DFT results

Compound	Symmetry	Case	Functional	Remark	Result	lab value
Na2Mg2SbBi	P4mm	-	PET-OMat-S (machine-learned potential)	-	elastic constant C44 11.64 GPa; Poisson's ratio (Hill average) 0.283; longitudinal speed of sound in a polycrystal 3.192 km/s; transverse speed of sound in a polycrystal 1.755 km/s; elastic Debye temperature 189.7 K	-
AuNTi3	Pm-3m, no. 221	-	HISS	doubtful: the cells may be in different spin or electronic states, so their differences needn't come from the stated change	net magnetic moment 0.40 μB/atom	-
Ba3CuN2O	P4/mmm, no. 123	-	DFT-PBEsol	-	elastic constant C33 153.2 GPa; elastic constant C44 22.02 GPa; Poisson's ratio (Hill average) 0.321; longitudinal speed of sound in a polycrystal 4.239 km/s; transverse speed of sound in a polycrystal 2.178 km/s; elastic Debye temperature 264.9 K	-
YNi2Si2	I4/mmm	-	OFR2	-	density of states within about 0.2 eV of the Fermi level 0.609 states/eV per atom	-
Ni2Si2Ta	I4/mmm, no. 139	-	DFT (r2SCAN)	-	formation energy -0.51 eV/atom	-
CaHf2O6Sr	Imm2, no. 44	-	DFT-PBEsol	-	bulk modulus 167 GPa	-
MoNb	Fd-3m	-	LAK	-	volume 17.6 Å³/atom	-
Al3Nb2	P4/m, no. 83	-	hybrid DFT (HSE06)	-	calculated band gap 0.00 eV	-
NbPt2Se8Sn	P2/m, no. 10	-	r2SCAN+rVV10	-	density 7.333 g/cm³; mean distance to the nearest neighbour 2.549 Å; lattice constant a 6.412 Å; lattice constant b 3.714 Å; lattice constant c 11.73 Å; β of the conventional cell 90.39 °	-
Cu2O6SnTi	Pmm2, no. 25	-	DFT-PBEsol	not the ground state	largest spin moment on one atom 0.671 μB	-
CCrV	P3m1, no. 156	in the HfCrC lattice	PBEsol+SOC	-	density of states within about 0.2 eV of the Fermi level 0.772 states/eV per atom	-
O9Sr3Ti2Zr	P-3m1, no. 164	+1.2% equibiaxial strain in (0001)	DFT-PBEsol	without LO-TO splitting	highest zone-center phonon frequency 825 cm-1	-
C4SiTaTi6	P-6m2, no. 187	-	r2SCAN+rVV10+SOC	-	calculated band gap 0.00 eV	-
M'-YTaO4	P2/c	-	HSE06+BSE	-	binding energy of the lowest direct exciton 1.141 eV; energy of the lowest bright exciton 5.450 eV; refractive index at 589 nm with excitons 2.187	-
BiInPb2S5	Cmc21, no. 36	-	DFT-PBEsol	-	hole mass (harmonic mean over directions) 0.452 m_e; shear modulus (Hill average) 19.92 GPa; Young's modulus (Hill average) 51.92 GPa; Poisson's ratio (Hill average) 0.303; longitudinal speed of sound in a polycrystal 3.196 km/s	-
AlBGa3P5	R3m, no. 160	uniaxial strain ∥ [11-20]: -1.5%	DFT (r2SCAN)	without LO-TO splitting	highest zone-center phonon frequency 709 cm-1	-
2H-WTe2	P63/mmc	+1.6% uniaxial strain along [0001], other dimensions held	hybrid DFT (HSE06)	doubtful: the k-points may have missed a band edge, or a crossing of bands	calculated band gap 1.36 eV	WTe2 (6-layer polytype, Pmn21): band gap = 0.03 eV (film, doped, 2 layers, 10 K, ARPES)
CuS2 (copper disulfide)	Pnnm, no. 58	-	DFT (r2SCAN)	-	volume 16.4 Å³/atom	CuS2 (P21): volume = 15.50 Å³/atom (293 K, diffraction)
MgSc2SiO6	R-3	-	hybrid DFT (HSE06)	doubtful: it includes the strain energy of another functional's geometry	formation energy -3.19 eV/atom	-
Al3GaInP5	Imm2, no. 44	-1% equibiaxial strain in (001)	MACE-MPA-0+D3(BJ) (machine-learned potential)	-	energy relative to the unstrained cell 1.428 meV/atom; mean in-plane stress, positive in tension -1.075 GPa	-
CaNiS2	Cmcm, no. 63	-	DFT (r2SCAN)	-	volume 19.8 Å³/atom	-
CaMo2O5	P21/m	-1.5% biaxial strain in the (100) plane	TM	-	density of states within about 0.4 eV of the Fermi level 0.412 states/eV per atom	-
CuTi2W	Fm-3m, no. 225	-	PET-OMat-S (machine-learned potential)	-	bulk modulus 147 GPa	-
C2LaPt	Amm2, no. 38	-	DFT (LDA)	-	density of states within about 0.2 eV of the Fermi level 0.395 states/eV per atom; mean Fermi velocity 3.366 10⁵ m/s	-
Ti8CuRuRh2	I4/mmm	-	PET-MAD-S 1.6 (machine-learned potential)	-	formation energy -0.51 eV/atom	-
Pb3Se3TeZn	R3m, no. 160	-	hybrid DFT (HSE06)	-	calculated band gap 0.87 eV	-
NbNi2Si2	P4/mbm	-	DFT (r2SCAN)	-	formation energy -0.47 eV/atom	-
AgTeTl	Cmcm, no. 63	-	r2SCAN+SOC	doubtful: it includes the strain energy of another functional's geometry	formation energy -0.21 eV/atom	AgTeTl (Pnma): formation enthalpy = -62.8 kJ/mol (298 K, EMF)
Br4Cl2InRbSn	C2, no. 5	-0.8% equibiaxial strain in (001)	DFT (r2SCAN)	-	energy relative to the unstrained cell 0.366 meV/atom; mean in-plane stress, positive in tension -0.196 GPa	-
Hf2PtS6	P-3m1, no. 164	uniaxial strain ∥ [11-20]: +1%	rVV10	-	lowest optical phonon at the zone centre (negative if imaginary) 21.72 cm⁻¹	-
MgHgZn2Te4	I-42m	-	DFT (r2SCAN)	-	hole mass (harmonic mean over directions) 0.254 m_e	-
L12-ordered Fe3Pt	-	+1.5% equibiaxial strain in (111)	DFT (r2SCAN)	-	lowest optical phonon at the zone centre (negative if imaginary) 137.3 cm⁻¹	-